First-principles data

Within r²SCAN, Sn_{Ga} in CuPt-type As2GaIn (1 in 7) is found to have a lattice constant a of 4.208 Å, a lattice constant c of 20.56 Å, a mean distance from the doped site to its 4 nearest neighbours of 2.704 Å and a change in volume per atom of 2.576 %. Experiment gives AlN (P63mc) a = 3.11, c = 4.98 Å (wurtzite, 300 K). Within DFT-LDA, wurtzite AlN (P63mc) is found to have a lattice constant a of 3.095 Å and a lattice constant c of 4.953 Å. ScInZr2N4 (R3m) was studied in r²SCAN, where its lattice constant a equals 3.252 Å and its lattice constant c equals 31.73 Å. In the lab, Al9BaFe2 (P6/mmm) shows a = 8.04 Å. hexagonal Al9BaFe2 (P6/mmm, No. 191) was studied in GGA-PBE, where its lattice constant a equals 8.003 Å and its lattice constant c equals 3.937 Å. Within r²SCAN, Sr_{La} in tetragonal LaSSbZn (P4/nmm, No. 129) (1 in 8) is found to have a lattice constant a of 4.667 Å, a lattice constant c of 9.494 Å, a mean distance from the doped site to its 4 nearest neighbours of 2.887 Å and a change in volume per atom of 0.898 %. Cs_{Rb} in tetragonal AgF3Rb (I4/mcm, No. 140) (1 in 6) was studied in GGA-PBEsol, where its lattice constant a equals 6.178 Å, its lattice constant c equals 8.657 Å, its mean distance from the doped site to its 12 nearest neighbours equals 3.114 Å and its change in volume per atom equals 0.716 %. monoclinic Cd2SSe (Cm, No. 8) was studied in GGA-PBE, where its lattice constant a equals 7.425 Å, its lattice constant b equals 4.287 Å, its lattice constant c equals 7.437 Å, its density equals 4.996 g/cm³, its mean distance to the nearest neighbour equals 2.598 Å and its mean distance from Cd to its 4 nearest neighbours equals 2.628 Å. Mg_{Cu} (site 1 of 4) in monoclinic Cu7InO4 (C2/m, No. 12) (1 in 14) was studied in r²SCAN, where its lattice constant a equals 6.022 Å, its lattice constant b equals 5.957 Å, its lattice constant c equals 9.822 Å, its mean distance from the doped site to its 2 nearest neighbours equals 1.928 Å and its change in volume per atom equals -0.762 %. trigonal GeSeSn2Te2 (P3m1, No. 156) was studied in r²SCAN, where its lattice constant a equals 4.298 Å, its lattice constant c equals 11.15 Å, its density equals 6.000 g/cm³, its mean distance to the nearest neighbour equals 2.905 Å and its shortest distance between two atoms equals 2.850 Å. Within rVV10, Br_{S} in orthorhombic palladium disulfide (1 in 16) is found to have a lattice constant a of 5.594 Å, a lattice constant b of 5.693 Å, a lattice constant c of 7.599 Å, a mean distance from the doped site to its 3 nearest neighbours of 2.663 Å and a change in volume per atom of 1.533 %. Within GGA-PBE, Ag substituting for Cd in Lu2CdS4 (I41/amd) (1 in 4) is found to have a lattice constant a of 7.824 Å, a lattice constant c of 11.15 Å, a mean distance from the doped site to its 4 nearest neighbours of 2.561 Å and a change in volume per atom of -0.552 %. Within r²SCAN, Hg_{Ga} (next to 3 As and 1 Sb) in trigonal As2GaIn2Sb (P3m1, No. 156) (1 in 6) is found to have a lattice constant a of 4.336 Å, a lattice constant c of 21.27 Å, a mean distance from the doped site to its 4 nearest neighbours of 2.733 Å and a change in volume per atom of 0.555 %. Hg_{Ga} in chalcopyrite copper gallium sulfide (1 in 8) was studied in GGA-PBEsol, where its lattice constant a equals 5.314 Å, its lattice constant c equals 10.69 Å, its mean distance from the doped site to its 4 nearest neighbours equals 2.499 Å and its change in volume per atom equals 1.498 %. Within r²SCAN, N substituting for O (site 3 of 5) in Sc2GeSiO7 (Cm) (7.14% N) is found to have a lattice constant a of 6.587 Å, a lattice constant b of 8.651 Å, a lattice constant c of 4.844 Å, a mean distance from the doped site to its 2 nearest neighbours of 1.726 Å and a change in volume per atom of 1.159 %. Experimentally, BiNSr3 (Pm-3m) has a = 5.207 Å (cubic antiperovskite). cubic BiNSr3 (Pm-3m, No. 221) was studied in GGA-PBE, where its lattice constant a equals 5.257 Å, its density equals 5.553 g/cm³, its mean distance to the nearest neighbour equals 2.846 Å and its mean distance from Bi to its 12 nearest neighbours equals 3.717 Å. P_{Sb} in orthorhombic iron monoantimonide (FeSb) (Cmcm, No. 63) (1 in 16) was studied in GGA-PBEsol, where its lattice constant a equals 3.919 Å, its lattice constant b equals 6.740 Å, its lattice constant c equals 4.993 Å, its mean distance from the doped site to its 6 nearest neighbours equals 2.343 Å and its change in volume per atom equals -1.905 %. B_{C} in rhombohedral CHfNTi (R-3m, No. 166) (12.5% B) was studied in GGA-PBEsol, where its lattice constant a equals 3.137 Å, its lattice constant c equals 30.51 Å, its mean distance from the doped site to its 6 nearest neighbours equals 2.240 Å and its change in volume per atom equals 0.673 %. TaSi2 (Fddd) was studied in GGA-PBE, where its lattice constant a equals 4.800 Å, its lattice constant b equals 8.532 Å and its lattice constant c equals 8.662 Å. Within GGA-PBEsol, monoclinic Ge5N8Si (Cc, No. 9) is found to have a lattice constant a of 8.162 Å, a lattice constant b of 14.06 Å and a lattice constant c of 5.899 Å. Fe substituting for Ga (next to 1 Ga, 2 Se and 1 Te) in Ga3Te2Se (C2/m) (1 in 18) was studied in PBE+D3(BJ), where its lattice constant a equals 17.31 Å, its lattice constant b equals 4.008 Å, its lattice constant c equals 10.17 Å, its mean distance from the doped site to its 4 nearest neighbours equals 2.482 Å and its change in volume per atom equals -0.770 %. Within GGA-PBE, As_{Ge} (next to 3 Co and 6 Mo) in trigonal CoGeMo (P31m, No. 157) (1 in 9) is found to have a lattice constant a of 6.068 Å, a lattice constant c of 3.843 Å, a mean distance from the doped site to its 9 nearest neighbours of 2.536 Å and a change in volume per atom of -0.121 %. Within DFT-LDA, CuAu-I AlAs2Ga is found to have a lattice constant a of 3.987 Å and a lattice constant c of 5.627 Å. Within GGA-PBEsol, Fe9Co7 (Pm-3m) is found to have a lattice constant a of 5.626 Å. When Fe2NiSi (F-43m) is measured, a = 5.671 Å (inverse Heusler, Hg2CuTi type, XRD refinement). cubic Fe2NiSi (F-43m, No. 216) was studied in GGA-PBEsol, where its lattice constant a equals 5.565 Å, its density equals 7.651 g/cm³, its mean distance to the nearest neighbour equals 2.410 Å and its shortest distance between two atoms equals 2.410 Å. rhombohedral AlGaN2 (R-3m, No. 166) was studied in GGA-PBEsol, where its lattice constant a equals 2.924 Å, its lattice constant c equals 14.33 Å, its density equals 5.856 g/cm³, its mean distance to the nearest neighbour equals 2.054 Å and its mean distance from Ga to its 6 nearest neighbours equals 2.096 Å. Within r²SCAN, Zr_{Sr} in B2 CdSr (6.25% Zr) is found to have a lattice constant a of 4.000 Å, a mean distance from the doped site to its 8 nearest neighbours of 3.111 Å and a change in volume per atom of -3.034 %. Te_{Se} in 2H-tungsten diselenide (1 in 16) was studied in PBE+D3(BJ), where its lattice constant a equals 3.289 Å, its lattice constant c equals 12.87 Å, its mean distance from the doped site to its 3 nearest neighbours equals 2.700 Å and its change in volume per atom equals 1.518 %. Al substituting for Mg in akimotoite (MgSiO3) (R-3) (1 in 8) was studied in GGA-PBEsol, where its lattice constant a equals 4.776 Å, its lattice constant c equals 13.58 Å, its mean distance from the doped site to its 6 nearest neighbours equals 2.022 Å and its change in volume per atom equals 1.220 %. Hg_{Al} in rhombohedral AlGaO3 (R32, No. 155) (1 in 8) was studied in GGA-PBEsol, where its lattice constant a equals 4.952 Å, its lattice constant c equals 13.36 Å, its mean distance from the doped site to its 6 nearest neighbours equals 2.219 Å and its change in volume per atom equals 3.551 %. Pt_{Ni} in tetragonal CoNiSi4 (P4/mmm, No. 123) (1 in 4) was studied in GGA-PBE, where its lattice constant a equals 3.833 Å, its lattice constant c equals 5.473 Å, its mean distance from the doped site to its 8 nearest neighbours equals 2.463 Å and its change in volume per atom equals 3.191 %. C_{N} (site 4 of 6) in orthorhombic Al3B4N6P (Imm2, No. 44) (8.33% C) was studied in GGA-PBE, where its lattice constant a equals 2.787 Å, its lattice constant b equals 2.932 Å, its lattice constant c equals 30.07 Å, its mean distance from the doped site to its 4 nearest neighbours equals 1.656 Å and its change in volume per atom equals 2.022 %. Within GGA-PBEsol, Zn_{Ga} in trigonal Ga2InO6Sc (P-3m1, No. 164) (1 in 6) is found to have a lattice constant a of 3.325 Å, a lattice constant c of 11.84 Å, a mean distance from the doped site to its 5 nearest neighbours of 1.981 Å and a change in volume per atom of 0.473 %.